Q: What does DFT-r2SCAN give for the Mg-Sc-Ir-Pt compound MgScIrPt [F-43m]?
A: The density ρ is 11.80 g/cm³, the mean NN distance is 2.753 Å, the unit-cell parameter a is 6.358 Å and the mean distance d_avg of the 8 nearest atoms from the Pt site is 2.753 Å.

Task: estimate the DFT-r2SCAN result for Ba2LuVO6 (barium lutetium vanadium oxide) [Fm-3m].
Answer: density ρ 7.200 g/cm³, mean NN distance 2.128 Å, unit-cell parameter a 8.195 Å and mean distance d_avg of the 6 nearest atoms from the Lu site 2.201 Å

Task: estimate the DFT-HSE06 result for La4Sc2O9 [P-3m1].
Answer: density ρ 5.991 g/cm³, mean NN distance 2.273 Å, unit-cell parameter a 3.777 Å, c-axis length 17.71 Å and mean distance d_avg of the 4 nearest atoms from the Sc site 2.164 Å

Task: estimate the DFT-r2SCAN result for Ag2PbSnCl6 (silver lead tin chloride) [R3].
Answer: density ρ 4.473 g/cm³, mean NN distance 2.674 Å, unit-cell parameter a 7.269 Å, c-axis length 18.36 Å and average distance between Ag and its 6 nearest neighbours 2.783 Å

Q: What does DFT-r2SCAN give for the Mg-Sc-Al compound MgSc2Al [Fm-3m]?
A: The density ρ is 2.819 g/cm³, the mean NN distance is 3.000 Å, the unit-cell parameter a is 6.929 Å and the mean distance d_avg of the 8 nearest atoms from the Sc site is 3.000 Å.

Q: What does DFT-r2SCAN give for PtNiB2 (platinum nickel boride) [Pmn21]?
A: The density ρ is 11.78 g/cm³, the mean NN distance is 1.955 Å, the unit-cell parameter a is 3.004 Å, the lattice parameter b is 6.768 Å, the c-axis length is 3.818 Å and the mean distance d_avg of the 7 nearest atoms from the Pt site is 2.470 Å.

Q: What does DFT-HSE06 give for HgCu2SiS4 [Pc]?
A: The density ρ is 5.120 g/cm³, the mean NN distance is 2.235 Å, the unit-cell parameter a is 6.303 Å, the lattice parameter b is 6.604 Å, the c-axis length is 9.819 Å and the conventional unit-cell parameter β is 129.8 degrees.
When HgCu2SiS4 (orthorhombic, Pmn21) is measured, the density is 5.2271 g/cm³ (X-ray density).

Task: estimate the DFT-r2SCAN result for RuSbS [P21/c].
Answer: density ρ 7.627 g/cm³, mean NN distance 2.413 Å, unit-cell parameter a 6.219 Å, lattice parameter b 6.159 Å, c-axis length 6.232 Å and conventional unit-cell parameter β 111.6 degrees
In experiments on it, the density is 7.76 g/cm³ (arsenopyrite type, 298 K, X-ray density).

Q: What does DFT-r2SCAN give for the Cu-Ti compound Cu3Ti [Fm-3m]?
A: The density ρ is 7.826 g/cm³, the mean NN distance is 2.542 Å, the unit-cell parameter a is 5.872 Å and the mean distance d_avg of the 8 nearest atoms from the Ti site is 2.542 Å.

Task: estimate the DFT-PBEsol result for the Nb-Ni compound NbNi [Cmcm].
Answer: density ρ 8.999 g/cm³, mean NN distance 2.560 Å, unit-cell parameter a 2.727 Å, lattice parameter b 9.954 Å, c-axis length 4.122 Å and mean distance d_avg of the 11 nearest atoms from the Ni site 2.624 Å

Task: estimate the DFT-r2SCAN result for Hf4AuC2As [P-6m2].
Answer: density ρ 13.02 g/cm³, mean NN distance 2.435 Å, unit-cell parameter a 3.367 Å, c-axis length 13.12 Å and mean distance d_avg of the 3 nearest atoms from the Hf site 2.314 Å

Task: estimate the DFT-PBEsol result for Rb2InBiI6 [R3] (at 4 GPa).
Answer: density ρ 5.686 g/cm³, mean NN distance 3.094 Å, shortest I–neighbor distance in the first coordination shell 2.966 Å, maximum distance from I to its first-shell neighbors 3.153 Å and relative volume change -21.08 %

Q: What does DFT-r2SCAN give for K2SnNbO6 (potassium tin niobium oxide) [Fm-3m]?
A: The density ρ is 4.852 g/cm³, the mean NN distance is 2.165 Å, the unit-cell parameter a is 8.083 Å and the mean distance d_avg of the 6 nearest atoms from the Sn site is 2.059 Å.

Task: estimate the DFT-r2SCAN result for CaZnPb2As4 (calcium zinc lead arsenide) [I-4].
Answer: density ρ 5.627 g/cm³, mean NN distance 2.600 Å, unit-cell parameter a 6.223 Å, c-axis length 12.49 Å and mean distance d_avg of the 4 nearest atoms from the Ca site 2.843 Å

Task: estimate the DFT-HSE06 result for BeCdHg2Te4 [I-4].
Answer: density ρ 6.815 g/cm³, mean NN distance 2.603 Å, unit-cell parameter a 6.319 Å, c-axis length 12.61 Å, average distance between Cd and its 4 nearest neighbours 2.824 Å and average distance between Hg and its 4 nearest neighbours 2.842 Å

Task: estimate the DFT-HSE06 result for KNCO [R3m].
Answer: density ρ 1.650 g/cm³, mean NN distance 1.602 Å, unit-cell parameter a 4.201 Å, c-axis length 16.02 Å and mean distance d_avg of the 6 nearest atoms from the K site 2.835 Å

Q: What does DFT-r2SCAN give for CaHgBr2 (calcium mercury bromide) [R-3m]?
A: The density ρ is 4.528 g/cm³, the mean NN distance is 3.179 Å, the unit-cell parameter a is 4.209 Å, the c-axis length is 28.71 Å and the mean distance d_avg of the 3 nearest atoms from the Br site is 2.898 Å.

Q: What does DFT-r2SCAN give for Mg2HgZnTe2Se2 [Pmm2]?
A: The density ρ is 5.151 g/cm³, the mean NN distance is 2.598 Å, the unit-cell parameter a is 4.353 Å, the lattice parameter b is 8.799 Å, the c-axis length is 6.125 Å and the average distance between Te and its 4 nearest neighbours is 2.742 Å.

Q: What does DFT-r2SCAN give for ordered Cs0.5Rb1.5PdH4 [P-4]?
A: The density ρ is 3.297 g/cm³, the mean NN distance is 2.035 Å, the unit-cell parameter a is 5.961 Å, the c-axis length is 8.650 Å, the average distance between Cs and its 8 nearest neighbours is 3.102 Å and the average distance between Rb and its 8 nearest neighbours is 3.020 Å.

Task: estimate the DFT-r2SCAN result for the Lu-Y-Pd-Al compound LuYPd4Al2 [P-6m2].
Answer: density ρ 8.407 g/cm³, mean NN distance 2.685 Å, unit-cell parameter a 4.328 Å, c-axis length 9.055 Å and mean distance d_avg of the 8 nearest atoms from the Lu site 2.921 Å

Task: estimate the DFT-r2SCAN result for Ga2CO [R-3m].
Answer: density ρ 6.328 g/cm³, mean NN distance 2.029 Å, unit-cell parameter a 3.155 Å, c-axis length 30.58 Å and mean first-shell distance at the Ga site 2.095 Å

Q: What does DFT-r2SCAN give for Hf3Al5B (hafnium aluminum boride) [R32]?
A: The density ρ is 7.724 g/cm³, the mean NN distance is 2.473 Å, the unit-cell parameter a is 7.221 Å, the c-axis length is 9.731 Å, the average distance between B and its 3 nearest neighbours is 2.256 Å and the average distance between Al and its 3 nearest neighbours is 2.444 Å.

Q: What does DFT-r2SCAN give for the Al-Ni-Cu compound AlNiCu [Imma]?
A: The density ρ is 6.734 g/cm³, the mean NN distance is 2.460 Å, the unit-cell parameter a is 4.592 Å, the lattice parameter b is 4.830 Å, the c-axis length is 6.636 Å and the mean distance d_avg of the 16 nearest atoms from the Al site is 2.790 Å.

Q: What does DFT-PBEsol give for L12 Rh3Zr?
A: The density ρ is 11.15 g/cm³, the mean NN distance is 2.761 Å, the unit-cell parameter a is 3.905 Å and the mean distance d_avg of the 12 nearest atoms from the Rh site is 2.761 Å.
In experiments on it, a = 3.92 Å (diffraction).